Calculated properties

## CuAg (No. 59)
PET-OMat-S (machine-learned potential) results
average volume per atom: 15 Å^3/atom

## Cu3Au-type VPt3
LAK results
average volume per atom: 15 Å^3/atom
measured: volume 14.59 Å³/atom (diffraction)

## CsVOBrCl3 (No. 1), (100) in-plane biaxial strain of +2%
DFT (LDA) results
average volume per atom: 25 Å^3/atom

## Na2Sb2STe2Se (P1)
DFT-PBEsol results
average volume per atom: 29 Å^3/atom

## SrCa4CdSe6 (No. 12)
mBEEF results
average volume per atom: 27 Å^3/atom

## InGaAlPAs2 (No. 8)
DFT (LDA) results
average volume per atom: 23 Å^3/atom

## Ba4ZnBi5 (No. 12)
DFT-PBEsol results
average volume per atom: 36 Å^3/atom

## tetragonal MoB, (100) in-plane biaxial strain of +1.6%
HSE12 results
average volume per atom: 10 Å^3/atom
measured: unstrained MoB (I41/amd): volume 10.23 Å³/atom (diffraction)

## HfZrSnS6 (No. 146)
r2SCAN+D3(BJ) results
average volume per atom: 23 Å^3/atom

## orthorhombic NiGe (Pnma)
DFT-PBEsol results
average volume per atom: 13 Å^3/atom
measured: volume 13.40 Å³/atom (diffraction)

## GaAlB2P4 (No. 6)
DFT (LDA) results
average volume per atom: 15 Å^3/atom

## ordered Ge0.125Si0.875 (No. 121), (001) in-plane biaxial strain of +2%
PET-MAD-S 1.6 (machine-learned potential) results
average volume per atom: 21 Å^3/atom